Calculated properties

Cu2AuGa (P4/nmm) / DFT (r2SCAN) / formation energy from the elements -0.08 eV/atom
La2CuAs2 (P63/mmc) / DFT (r2SCAN) / magnetic moment 0.00 μB per atom
Ca2ZnAl2N4 (P63/mmc) / DFT (r2SCAN) / calculated electronic band gap 1.37 eV
Rb2Li2PtSe3 (Immm) / vdW-DF-cx / V/N 26.2 Å³ per atom
Sr2UZrO6 (P21/c) / r²SCAN+U / formation energy from the elements -3.55 eV/atom
ZrIr4Be (I4/mmm) / DFT (r2SCAN) / V/N 13.9 Å³ per atom
Cs2GeBr2Cl2 (I4/mmm) / hybrid DFT (HSE06) / calculated minimum direct band gap 1.76 eV
PuFeH8 (Fm-3m) / DFT (r2SCAN) / magnetic moment 0.00 μB per atom
RbNiWCl6 (P-6m2) / r²SCAN+U+rVV10 / ρ 3.54 g/cm3 / decomposition energy ΔEd (compound minus competing phases) 53 meV atom⁻¹
BaCu2SnSe4 (Ama2) / DFT (r2SCAN) / V/N 26.7 Å³ per atom; vs experimental value: volume 26.37 Å³/atom (298 K, diffraction)
LuInO3 (Pnma) / DFT (r2SCAN) / V/N 12.6 Å³ per atom
LiMnF3 (P1) / DFT (r2SCAN) / ρ 3.52 g/cm3 / decomposition energy ΔEd (compound minus competing phases) 42 meV atom⁻¹ / cohesive energy of the solid 4.45 eV/atom
CsBaTa2S6 (P-3m1) / DFT (r2SCAN) / V/N 25.5 Å³ per atom
NaMnSb (P4/nmm) / DFT (PBE) / magnetic moment 0.00 μB per atom
BiNiO3 (R3c) / a study of an altermagnet's splitting in HSE06 (with r²SCAN+U's k-mesh correction) (remark: from a coarse k-mesh) / average altermagnetic splitting ⟨ΔE⟩ from HSE06 0.031 eV
CoRh2Te4 (Fd-3m) / DFT (PBE) / formation energy from the elements -0.28 eV/atom